Calculated properties

Mg2Cu3Si in R-3m / r2SCAN (remark: without LO-TO splitting) / maximum zone-center phonon frequency (no LO-TO splitting): 382 cm^-1
fergusonite LaNbO4 in C2/c, +1% biaxial strain in the (010) plane / r2SCAN (remark: without LO-TO splitting) / maximum zone-center phonon frequency (no LO-TO splitting): 798 cm^-1 [measured: LaNbO4 (C2/c): highest zone-centre phonon 803 cm⁻¹ (at room temperature, by Raman spectroscopy, on a polycrystal)]
TaTiZn4 in Pmmm / SevenNet-l3i5 (machine-learned potential) (remark: without LO-TO splitting) / maximum zone-center phonon frequency (no LO-TO splitting): 233 cm^-1
MgYPt4 in F-43m, on the lattice of MgYNi4 / PBEsol (remark: without LO-TO splitting) / maximum zone-center phonon frequency (no LO-TO splitting): 415 cm^-1